DFT results

At the r2SCAN+rVV10 level, the point defect Zn_{Pd} in strontium palladium silver germanide SrPdAgGe2 (space group #119) (1 of 5 replaced) shows a substitution energy of 0.5 eV.

According to r2SCAN, the neutral point defect Vac_{Mo} in Zr-Mo-Cu compound Zr2MoCu (space group #225) (32-atom simulation cell) has a density of states within about 0.4 eV of the Fermi level of 0.745 states/eV per atom.

At the LDA level, a (001) film of Cr2TeO6 (about 9 Å thick, with Se for the outermost O) shows a calculated band gap of 0.0 eV.

According to PBEsol, a (100) slab of Co-Pt-Ni compound Co2PtNi4 (space group #44) (film thickness 5.1 Å) has a net moment of 1.0 μB per atom.

According to N12, the point defect Cr_{Nb} (site 1 of 3) in niobium molybdenum aluminum carbide Nb3MoAl2C2 (space group #156) (1 of 12 replaced) has a density of states within about 0.4 eV of the Fermi level of 0.448 states/eV per atom.

According to r2SCAN, a (100) slab of Y-Cu-Bi compound YCuBi2 (space group #129) (film thickness 4.5 Å) has an ionization potential of 4.1 eV.

According to r2SCAN, a (100) slab of YCuBC (space group #129) (film thickness 5.3 Å) has a surface energy of 2.1 J/m².

According to PBEsol, the neutral point defect Vac_{Ge} (next to 3 Ge and 1 Si) in Ge3Si2C (space group #156) (24-atom simulation cell) (remark: doubtful) has a density of states within about 0.4 eV of the Fermi level of 0.256 states/eV per atom.

At the PBEsol level, a (001) slab of Ti-V-Sn compound TiVSn (space group #139) (film thickness 7.1 Å) shows a density of states within about 0.2 eV of the Fermi level of 0.820 states/eV per atom.

According to r2SCAN+SOC, TiPd14Sn (space group P4/mmm) has a density of states within about 0.4 eV of the Fermi level of 0.929 states/eV per atom.

At the r2SCAN+rVV10 level, the V-Co compound V7Co6 (space group #166) shows a volume of 12 Å³ per atom.

At the PET-OMat-S (machine-learned potential) level, Ba2MnB2O6 (space group #12) (remark: not the ground state) shows a volume of 14 Å³ per atom.

According to PBEsol, KInGe2O6 (space group #15) has a calculated widest gap near the Fermi level of 2.512 eV and a calculated gap between filled and empty levels of 2.512 eV.

According to r2SCAN+SOC, tungsten diarsenide (space group #12) has a density of states within about 0.4 eV of the Fermi level of 0.378 states/eV per atom.

According to HISS, the point defect Pd_{Se} (site 1 of 2) in ε-indium(II) selenide (1 of 16 replaced) has a calculated widest gap near the Fermi level of 1.465 eV and a calculated gap between filled and empty levels of 1.465 eV. In the lab, undoped InSe (P-6m2) shows a band gap of 1.31 eV (4 K, near-band-edge photoluminescence peak).

At the r2SCAN level, a (110) film of Sc-Au-Ag compound Sc2Au3Ag (~12 Å thick, outermost Ag replaced by Li) shows a density of states within about 0.2 eV of the Fermi level of 0.551 states/eV per atom.